* Ni2MnGa (Fm-3m): DFT-PBE E_form -0.27 eV/atom; vs measured: formation enthalpy = -119.2 kJ/mol (298 K, direct reaction calorimetry)
* K2Mn(SO4)2·2H2O (P-1, triclinic): DFT-HSE06 E_form -1.61 eV/atom; vs measured: K2Mn(SO4)2(H2O)2 (phase not stated): formation enthalpy = -743.7 kcal/mol (298 K)
* eitelite Na2Mg(CO3)2: DFT-r2SCAN E_form -2.04 eV/atom
* MgS (F-43m): vdW-DF2 E_form -1.73 eV/atom; vs measured: MgS (Fm-3m): formation enthalpy = -351.6 kJ/mol (298 K)
* La3LuSe6 (Pnnm, orthorhombic): vdW-DF-cx E_form -2.03 eV/atom
* Heusler Co2TiSn: MACE-MPA-0 (a learned potential that was trained on PBE), at its own relaxed structure and not DFT's E_form -0.36 eV/atom; vs measured: formation enthalpy = -154 kJ/mol (powder, 298 K, high-temperature direct synthesis calorimetry)
* NdB6 (neodymium hexaboride) (Pm-3m, cubic): vdW-DF-cx E_form -0.49 eV/atom; vs measured: formation enthalpy = -327 kJ/mol (at 298 K)
* L21 Rh2MnSn: AM05 E_form -0.41 eV/atom
* Rh2S3 (Pbcn): MACE-MPA-0 (a learned potential that was trained on PBE), at its own relaxed structure and not DFT's E_form -0.43 eV/atom; vs measured: formation enthalpy = -262.8 kJ/mol (298 K)
* Cr23C6 (Fm-3m, cubic): PET-OMat (a learned potential that was trained on PBE), at its own relaxed structure and not DFT's E_form -0.09 eV/atom; vs measured: formation enthalpy = -328.44 kJ/mol, or -0.11738 eV/atom (298 K)
* alpha-tricadmium diarsenide (I41/acd, tetragonal): r2SCANh E_form -0.20 eV/atom; vs measured: formation enthalpy = -38.1 kJ/mol
* Li2PbGeS4 (I-42m): DFT-r2SCAN E_form -0.95 eV/atom